Simulation summary

When Ta16AgAu (C2/m, #12) is calculated with r2SCAN meta-GGA, the density of states N(E) averaged over approximately EF ± 0.4 eV is 0.815 states/eV per atom.

We ran DFT (PBEsol) on BaSrAl4Ge4 (Cmmm) and found that its a is 6.000 Å, its b lattice parameter is 12.29 Å, its lattice constant c is 5.981 Å, its crystallographic density Dx is 4.694 g/cm3, its mean nearest-neighbour distance is 2.756 Å and its minimum first-shell coordination distance d_min of Ge is 2.602 Å.

We ran DFT (PBEsol) on YAgSe2 (C2/m) (on the lattice of YAgS2) and found that its me* is 0.72 m₀.

We ran PET-OMat-S (machine-learned potential) on CoPtNi (P3m1) (+3% biaxial strain in the (11-20) plane) and found that its energy difference ΔE with respect to the unstrained lattice is 26.35 meV per atom and its mean biaxial stress (tension positive) is 10.61 GPa.

We ran PET-MAD-S 1.6 (machine-learned potential) on Zn2HgS2Te (Cm, #8) and found that its ΔHf is -0.62 eV atom⁻¹.

We ran DFT (PBEsol) on Co5NiCu (I4mm) and found that its density of states N(E) averaged over approximately EF ± 0.2 eV is 1.027 states/eV per atom, its DOS spin polarization near EF is -69.10 % and its largest local magnetic moment (spin contribution) is 1.677 μ_B.

We ran rVV10 on C6H8Ga2O4 (P-1, #2) and found that its mean atomic volume is 10.0 A^3/atom.

When BeO (P42/mnm) (-0.5% biaxial strain in the (001) plane) is calculated with DFT (PBEsol), the mean atomic volume is 7.1 A^3/atom. When unstrained BeO (P42/mnm) is measured, the volume is 6.97 Å³/atom (diffraction).

When VHg (R-3m, #166) is calculated with SCAN+rVV10 (remark: not the ground state; doubtful: it relaxed to a cell whose proportions differ from the given one's by over 8%), the density of states N(E) averaged over approximately EF ± 0.2 eV is 0.805 states/eV per atom, the mean carrier speed at the Fermi energy is 2.808 10⁵ m/s, the DOS spin polarization near EF is 46.45 %, the largest local magnetic moment (spin contribution) is 2.258 μ_B and the E − E(P21/m) is 45.26 meV per atom.

We ran PET-OMat-S (machine-learned potential) on In3S4 (C2/m, #12) and found that its lowest Γ-point phonon frequency excluding acoustic modes (imaginary reported as negative) is 55.84 cm-1.

We ran SOGGA on NaPtTl2F6 (I4/mmm, #139) and found that its mean atomic volume is 15.8 A^3/atom.

When K4Mg4As2BiSb (I4mm) is calculated with DFT-LDA, the computed direct gap Eg,dir is 0.728 eV.

We ran LAK on MnRh5 (Cmmm, #65) (remark: doubtful) and found that its density of states N(E) averaged over approximately EF ± 0.2 eV is 1.008 states/eV per atom, its DOS spin polarization near EF is 24.96 % and its largest local magnetic moment (spin contribution) is 3.818 μ_B.

We ran PET-OMat-S (machine-learned potential) on BaLaAl2O6 (P4/mmm, #123) and found that its C44 is 95.57 GPa, its Poisson's ratio from the Hill-averaged bulk and shear moduli is 0.293, its polycrystalline longitudinal sound velocity is 6.668 km/s, its transverse acoustic velocity vT in polycrystalline form is 3.608 km/s and its Debye characteristic temperature from elastic data is 527.9 K.

When AgInS2 (P3m1) is calculated with DFT-LDA (remark: doubtful), the mean carrier speed at the Fermi energy is 2.647 10⁵ m/s.

We ran GW (G0W0@r2SCAN) on B4P3As (P3m1, #156) (+1.2% [11-20]/[1-100] shear strain) and found that its computed energy gap is 1.55 eV.